r2SCAN run on CaCu₃V₄O₁₂ (space group C2/m, no. 12) finished: net moment = 0.0 μB per atom
LDA run on MnPTe₃ (space group C2/m, no. 12) finished: net moment = 0.0 μB per atom
PBEsol run on GeFe₂O₄ (space group I-42m, no. 121) (remark: not the ground state) finished: net moment = 1.1 μB per atom
optB86b-vdW run on V₃WO₈ (space group Cmmm, no. 65), at the lattice parameters of Nb₃WO₈ finished: net moment = 0.4 μB per atom
PBEsol run on Ba₂LaCo₃O₇ (space group Pmmm, no. 47) finished: net moment = 0.5 μB per atom
PBE run on MnCo (space group P4/mmm), -3% biaxial strain in the (110) plane, other dimensions held finished: net moment = 0.4 μB per atom
PBEsol run on lithium iron phosphate (space group Fdd2, no. 43) finished: net moment = 0.6 μB per atom [expt.: LiFePO4 (orthorhombic olivine, Pnma): saturation moment per atom 0.6286 μB (single crystal, in a saturating field, 5 K, pulsed-field magnetization)]
rev-vdW-DF2 run on W₃VSe₄Te₄ (space group P3m1, no. 156) finished: net moment = 0.1 μB per atom
LDA run on CsTiTeSe (space group Pmm2, no. 25) finished: net moment = 0.2 μB per atom
PBEsol run on RuCo₂Cu (space group Imm2, no. 44), -1.5% uniaxial deformation along [010] finished: net moment = 0.7 μB per atom
r2SCAN run on MnFePt₆ (space group P4/mmm, no. 123), ε = +1.5% along [110], all other strain components zero finished: net moment = 1.2 μB per atom
PBE run on Hf₃Mn₂AlC₅ (space group P6₃/mmc, no. 194) finished: net moment = 0.2 μB per atom
PBE run on Nb₃Cr₂In₄ (space group P6₃/mcm, no. 193) finished: net moment = 0.0 μB per atom
r2SCAN run on K₃CrGe₂O₇ (space group C2/c, no. 15) finished: net moment = 0.0 μB per atom
LDA run on manganese telluride (space group P6₃/mmc, no. 194), +1.5% (11-20) biaxial strain, out-of-plane dimension fixed finished: net moment = 0.0 μB per atom
PBE run on HfFe₂ (space group Fd-3m, no. 227) finished: net moment = 1.0 μB per atom [expt.: saturation moment per atom 0.973 μB (MgCu2 type)]
SCAN run on chromium vanadate-III, -1% uniaxial deformation along [001] finished: net moment = 0.5 μB per atom
PBE run on Ag2CuTi (space group P4/mmm), at 16 GPa finished: net moment = 0.4 μB per atom
PBEsol run on cobalt chromite (space group F-43m, no. 216) finished: net moment = 0.9 μB per atom [expt.: CoCr2O4 (spinel, Fd-3m): saturation moment per atom 0.0257 μB]
PBE run on rutile-type chromium dioxide, biaxial ε∥ = -0.8%, (110) plane finished: net moment = 0.7 μB per atom [expt.: unstrained CrO2 (P42/mnm): saturation moment per atom 0.667 μB (0 K)]
PBE+D2 run on manganese phosphorus triselenide (space group C2/m, no. 12), at the lattice parameters of MnPTe₃ finished: net moment = 0.0 μB per atom
r2SCAN run on Mn₂Pt₃Ni₃ (space group P4mm, no. 99) finished: net moment = 1.3 μB per atom
HSE06@PBE run on K3MoBr6 (space group Fm-3m), on the lattice of K3MoCl6 finished: net moment = 0.3 μB per atom
PBEsol run on RuCo₃Si₄ (space group R3, no. 146), biaxial ε∥ = +1%, (0001) plane finished: net moment = 0.1 μB per atom
PBE+U run on VWO₅ (space group Pmn2₁, no. 31), ferromagnetic order finished: net moment = 0.1 μB per atom
LDA run on Li₂CoCl₄ (space group Cmmm, no. 65), biaxial ε∥ = -4.5%, (001) plane finished: net moment = 0.4 μB per atom [expt.: unstrained Li2CoCl4 (Cmmm): saturation moment per atom 0.34 μB (powder, in a saturating field, 2.5 K, SQUID magnetisation at 70 kOe)]
r2SCAN run on Ba2FeNbO6 (space group P4/mmm) (remark: not the ground state) finished: net moment = 0.5 μB per atom
r2SCAN run on Sr₄Ni₂O₇ (space group Cmce, no. 64) finished: net moment = 0.2 μB per atom
PBE run on VFeSb (space group F-43m, no. 216), at the lattice parameters of NbFeSb finished: net moment = 0.0 μB per atom
PBE run on Co₂NBr (space group P3m1, no. 156) (remark: doubtful) finished: net moment = 0.3 μB per atom
PBEsol run on Fe₃Rh₃AsP₂ (space group Pm, no. 6) finished: net moment = 0.7 μB per atom
BLYP run on Fe3P2O10 (space group C2/m), +2% uniaxial strain along [100], other dimensions held finished: net moment = 0.8 μB per atom